scandium(III) telluride (C2/m, No. 12), spin-unpolarized by r2SCAN+rVV10 → volume 29.8 Å³ per atom; vs observed: Sc2Te3 (Fddd): volume = 29.41 Å³/atom (298 K, diffraction)
W10Ge10Si9 (C2/m, No. 12), spin-unpolarized by r2SCAN → volume 15.1 Å³ per atom
vanadium pentoxide (C2/m, No. 12) by r2SCAN+rVV10 → volume 12.5 Å³ per atom; vs observed: V2O5 (Pmmn): volume = 12.65 Å³/atom (diffraction)
ZrTaCuGeSi2Se (P4/nmm, No. 129) by r2SCAN → volume 16.3 Å³ per atom
Ti3W (Fm-3m) by r2SCAN → volume 16.5 Å³ per atom
Rb3TaSe4 (Pmn21, No. 31) by r2SCAN+rVV10 → volume 36.7 Å³ per atom
Sc3ZrNbSnB8Bi (P3m1, No. 156) by r2SCAN → volume 12.9 Å³ per atom
Cu2BeSiTe4 (Pmn21, No. 31) by r2SCAN+rVV10 → volume 24.7 Å³ per atom
CsPt2Si2 (Fmmm, No. 69) by r2SCAN → volume 25.6 Å³ per atom
Li4CdZnIn4Se4S6 (P21/m, No. 11) by r2SCAN → volume 24.2 Å³ per atom
NiIrSi2 (Pmn21) by r2SCAN → volume 13.2 Å³ per atom
BiSiSe3 (R-3, No. 148) by r2SCAN+rVV10 → volume 27.4 Å³ per atom
Ba2PtO3 (Immm, No. 71) by r2SCAN+rVV10 → volume 17.4 Å³ per atom
Ni2GeSi (P21/m, No. 11) by PBEsol → volume 12.5 Å³ per atom
Cu3VSe4 (Fmm2) by r2SCAN → volume 21.1 Å³ per atom
CuGe (P213) by r2SCAN → volume 14.8 Å³ per atom